Calculated properties

At the PET-OMAD-S+D3(BJ) (machine-learned potential) level, C<sub>14</sub>H<sub>12</sub>N<sub>2</sub>O<sub>4</sub> in P-1, no. 2 (-1.6% biaxial strain parallel to (001)) shows a cell volume per atom of 9 Å³/atom. Measurements on unstrained C14H12N2O4 (P-1) find a volume of 9.71 Å³/atom (173 K, diffraction).
At the LDA+SOC level, W<sub>3</sub>Mo<sub>2</sub>Ru<sub>3</sub> in Pm, no. 6 shows a density of states N(E) averaged over approximately E<sub>F</sub> ± 0.2 eV of 1.022 states/eV per atom.
At the r2SCAN level, MgNi<sub>2</sub>O<sub>4</sub> in Cmcm, no. 63 shows a density of states N(E) averaged over approximately E<sub>F</sub> ± 0.4 eV of 0.220 states/eV per atom, a spin polarization ratio near the Fermi energy of 97.31 % and a max. atomic spin moment m<sub>s</sub> of 0.944 Bohr magnetons.
According to HSE06, SrCaNI in R-3m has a calculated band gap of 3.1 eV.